First-principles data

Crystal; Space group; System; Theory; Remark; Result; experiment
monoclinic Zr₂SnPtS₈; C2/m, no. 12; atomically thin sheet, number of layers: 2; DFT (LDA); doubtful; mean electron effective mass 0.61 electron masses; -
MoReS₄; -; neutral missing sulfur atom (next to 2 Mo and 1 Re) in a sheet, supercell size: 36 atoms; DFT (LDA); -; density of states within about 0.4 eV of the Fermi level 0.331 states/eV per atom; -
Li4Mg4AsP3; P-43m; -; MS2; doubtful: it includes the strain energy of another functional's geometry; formation energy -0.84 eV per atom; -
tetragonal Ba₂RuTaO₆; P4/mmm, no. 123; -; DFT-PBEsol; -; "lattice constant a 4.043 Å; lattice constant c 8.027 Å; density 8.260 g/cm³; mean distance to the nearest neighbour 2.145 Å; mean distance from Ta to its 6 nearest neighbours 2.001 Å"; -
WMoO6; Pm; sheet, 2 layers; rev-vdW-DF2; -; cleavage energy 0.32 J/m²; -
monoclinic SnPbSi₃Ge₅; Cm, no. 8; -; PET-OMAD-S (machine-learned potential); -; "transverse speed of sound in a polycrystal 2.407 km/s; elastic Debye temperature 275.8 K"; -
trigonal TaWMoN₃; P3m1, no. 156; sodium atom occupying a tantalum lattice site, substituted fraction x = 1/4; PET-MAD-S 1.6 (machine-learned potential); -; substitution energy 0.50 eV; -
rhombohedral C; R3̄, no. 148; (101̄1) slab, 3.9 Å slab, dangling bonds saturated with H; HSE06@PBE; -; computed band gap 4.54 eV; C (diamond, Fd-3m): band gap 5.45 eV (undoped)
Pb4Te3S; Pm-3m; -; LDA (VWN); doubtful: it includes the strain energy of another functional's geometry; energy of mixing from PbS and PbTe in the Fm-3m structure 59.85 meV/atom; -
trigonal MgZn₂S₃; P3m1, no. 156; neutral sulfur interstitial, pure-element reservoirs, 24-atom supercell; DFT (LDA); -; formation energy 1.81 eV; -
trigonal TaMoN₂; P3m1, no. 156; -; DFT-PBEsol; -; density of states within about 0.4 eV of the Fermi level 0.323 states/eV per atom; -
Pt5SSe5Te4; Cm; Sb substituting for Pt (next to 2 Se and 4 Te), 20% Sb; r²SCAN+rVV10; doubtful: it relaxed to a cell whose proportions differ from the given one's by over 8%; density of states within about 0.4 eV of the Fermi level 0.280 states/eV per atom; -
cubic Al₄SbP₃; P4̄3m, no. 215; tin atom occupying an antimony lattice site, substituted fraction x = 1/4; WC; doubtful: it includes the strain energy of another functional's geometry; substitution energy 1.61 eV; -
wurtzite AlAs; -; (101̄0) slab, thickness t = 3.5 Å; DFT-HSE06; -; ionization potential 6.16 eV; AlAs (F-43m): ionisation energy 6 eV
rhombohedral GaLuIn₂O₆; R3, no. 146; -; MACE-MPA-0+D3(BJ) (machine-learned potential); -; bulk modulus 170 GPa; -
Zn2SeTe; P2; -; PBE+rVV10L+U; -; hole mass (harmonic mean over directions) 0.155 m_e; -
triclinic MgCd₂ZnTe₃S; P1, no. 1; -; PET-OMat-S (machine-learned potential); -; "transverse speed of sound in a polycrystal 1.824 km/s; elastic Debye temperature 193.3 K"; -
zircon (ZrSiO₄); -; -; DFT-r2SCAN; -; formation energy -3.43 eV per atom; formation enthalpy -2023.8 kJ/mol, or -3.4959 eV/atom (zircon, 298 K)
C54 TiSi₂; -; (001) slab, thickness t = 10.6 Å; optB86b-vdW; -; work function 3.86 eV; TiSi2 (Fddd): work function 3.95 eV
orthorhombic In₂PAs; C222, no. 21; sulfur atom occupying an arsenic lattice site, +1% equibiaxial strain in (110) ∥ cubic {100}, replacing 1 in every 8; DFT-PBE; -; computed gap between filled and empty levels 0.000 eV; -
MoSTe; -; sheet; DFT-PBE; doubtful; ionization potential 5.85 eV; -
trigonal InAlPAs; P3m1, no. 156; -; DFT-PBEsol; -; computed smallest direct gap 1.177 eV; -
cuprite Cu₂O; -; (111) slab, thickness t = 7.3 Å; PBE+D3; -; electron affinity 4.23 eV; Cu2O (cuprite, Pn-3m): electron affinity 3.1 eV (300 K, approximate value)
alpha-SnO; P4/nmm, no. 129; atomically thin sheet, 1 monolayer; vdW-DF-C09; -; cleavage energy 0.62 J/m²; -
trigonal MgCd₃S₂Se₂; P3m1, no. 156; copper atom occupying a magnesium lattice site, substituted fraction x = 1/4; DFT-PBEsol; doubtful: the moment doesn't fit the electron count, so bands are partly filled on this k-mesh; "net spin moment of the cell 0.568 μB; largest spin moment on one atom 0.196 μB"; -
L12 Ag3Mg; Pm-3m; -; DFT-PBE; -; volume 18.0 Å³ per atom; volume 17.34 Å³/atom (diffraction)
MgCuO2; I41/amd; (001) surface, 4.5 Å film; DFT (LDA); -; work function 5.07 eV; -
hexagonal TaWS₄; P6̄m2, no. 187; neutral missing tungsten atom, pure-element reservoirs, 24-atom supercell; PET-OMat-S (machine-learned potential); doubtful: it includes the strain energy of another functional's geometry; formation energy 6.06 eV; -
trigonal CaBe₂CS; P3m1, no. 156; -; PET-OMat-S (machine-learned potential); -; lowest optical phonon at the zone centre (negative if imaginary) 180.4 cm⁻¹; -
monoclinic SnPtSe₄; C2/m, no. 12; atomically thin sheet, 1 monolayer; DFT (LDA); -; ionization potential 5.61 eV; -
Mo3SeS2Te3; -; sheet; MACE-MPA-0 (machine-learned potential); -; formation energy -0.53 eV per atom; -
1T-TiSe₂; -; -; DFT (LDA); -; "density of states within about 0.2 eV of the Fermi level 0.328 states/eV per atom; mean Fermi velocity 4.257 10⁵ m/s"; -